compound  space group  system  theory  remark  result  measured
niobium ruthenium iridium oxide NbRu2IrO8  Cmm2  -  DFT-LDA  -  longest distance from Ru to its first shell of neighbours 2.034 Å  -
ZrTiS2Se2  P3m1  -3% biaxial strain in the (0001) plane  optB88-vdW  -  energy relative to the unstrained cell 18.52 meV/atom; mean in-plane stress, positive in tension -4.251 GPa  -
ordered Si0.5Ge0.5  Pmma  +1% equibiaxial strain in (010)  Tersoff (force field)  -  lowest optical phonon at the zone centre (negative if imaginary) 181.2 cm⁻¹  -
H2Sb2HfO6  P-3m1  -  HSE06 hybrid DFT  -  theoretical smallest direct gap 4.791 eV  -
ZrS (zirconium monosulfide)  P4/nmm  -1% equibiaxial strain in (100)  DFT (PBE)  -  lowest optical phonon at the zone centre (negative if imaginary) 20.60 cm⁻¹  -
ordered W0.5Mo0.5N  Imm2  +3.6% equibiaxial strain in (001)  DFT (PBE)  -  longest distance from W to its first shell of neighbours 2.236 Å; strain normal to the (001) plane -2.225 %  -
ordered PbZr0.5Hf0.5O3  R3m  -  DFT (PBE)  doubtful  shortest distance from Pb to another atom 2.459 Å  -
Ga2AlPAs2  C2  -  DFT (PBEsol)  -  hole mass (harmonic mean over directions) 0.174 m_e  -
ScNiBi  F-43m  on the lattice of ScNiSb  CHGNet 0.3.0 (machine-learned potential)  -  shear modulus (Hill average) 21.72 GPa; Young's modulus (Hill average) 61.00 GPa; elastic constant C11 154.2 GPa; elastic constant C12 82.49 GPa; elastic constant C44 15.33 GPa; Poisson's ratio (Hill average) 0.404  -
InGa3P4  Cm  -  DFT (PBEsol)  -  theoretical smallest direct gap 1.134 eV  -
ordered Mg0.5Zn0.5O  Cmmm  +0.8% equibiaxial strain in (001)  PET-OMAD-S (machine-learned potential)  without LO-TO splitting  top optical phonon 575 cm-1  -
LaSbAl2O6  R32  -  DFT (PBEsol)  -  hole mass (harmonic mean over directions) 1.059 m_e  -
luzonite-type In0.75Ga0.25As  P-43m  -  PBE0  -  theoretical band gap 1.34 eV  In0.75Ga0.25As (alloy, F-43m): band gap 0.57 eV (12 K, band-to-band photoluminescence peak)
Cd4Hg2SeSTe4  C2  -  r2SCAN meta-GGA  -  theoretical smallest direct gap 0.452 eV  -
intermetallic WNbMo2  Fm-3m  -  DFT (PBEsol)  -  shear modulus (Hill average) 119.4 GPa; Young's modulus (Hill average) 311.8 GPa; elastic constant C11 478.7 GPa; elastic constant C12 162.6 GPa; elastic constant C44 98.79 GPa; Poisson's ratio (Hill average) 0.306  -
BiIn3Se3Te3  -  sheet  rSCAN  doubtful  electron affinity 5.40 eV  -
LaYO3 (lanthanum yttriate)  P3m1  -  HSE06 hybrid DFT  -  theoretical band gap 5.63 eV  -
copper zinc aluminum antimonide CuZnAlSb2  Pmmm  -  DFT (PBE)  -  density of states at the Fermi level 0.433 states/eV per atom  -
ordered Sn0.2Ge0.4Si0.4  Cm  +1% equibiaxial strain in (001)  r2SCAN meta-GGA  -  longest distance from Ge to its first shell of neighbours 2.642 Å; strain normal to the (001) plane -0.610 %  -
TaSSe  C2  -  PBE+D3(BJ)  -  energy of formation -0.97 eV/atom  -
IrPt2  Immm  -  LDA (VWN)  -  theoretical band gap 0.00 eV  -
Nb2WMoS8  Pmm2  +2% biaxial strain in the (010) plane  GFN1-xTB (tight binding)  doubtful: it relaxed to a cell whose proportions differ from the given one's by over 8%  density of states within about 0.4 eV of the Fermi level 0.515 states/eV per atom; energy relative to the unstrained cell 7.727 meV/atom; mean in-plane stress, positive in tension 3.457 GPa  -
TiSi2O6  C2  -  LAK  -  volume 14.2 Å³/atom  -
HgZn2PSb  P4mm  -  DFT-LDA  -  energy of formation 0.15 eV/atom  -
In5Al3N8  P3m1  -  DFT (PBEsol)  -  hole mass (harmonic mean over directions) 0.314 m_e  -
YNi2B2C (yttrium nickel borocarbide)  I4/mmm  +1.5% equibiaxial strain in (110)  MACE-MPA-0 (machine-learned potential)  -  volume 11.1 Å³/atom  -
intermetallic LaMg2Al3  P6/mmm  -  DFT (PBE)  -  density of states within about 0.2 eV of the Fermi level 0.460 states/eV per atom  -
Hf3N2O3  Cmcm  -1.5% uniaxial strain along [100]  DFT (PBE)  -  mean electron mass 0.87 m_e  -
niobium zirconium carbide NbZrC2  P4/mmm  -  DFT (PBEsol)  -  density 7.326 g/cm³; mean distance to the nearest neighbour 2.268 Å; lattice constant a 3.225 Å; lattice constant c 4.535 Å; mean distance from the Nb site to its 6 nearest neighbours 2.276 Å  -
BaTiO3 (barium titanium oxide)  P4mm  fixed PbTiO3 cell  HSE06 hybrid DFT  -  theoretical band gap 3.46 eV  unstrained BaTiO3 (tetragonal, P4mm): band gap 3.3 eV
ordered AlP0.75As0.25  Amm2  -3.6% equibiaxial strain in (001)  PW91  -  energy relative to the unstrained cell 23.04 meV/atom; mean in-plane stress, positive in tension -4.969 GPa  -
MnN  P63mc  -  DFT (PBEsol)  -  net moment 0.62 μB/atom  -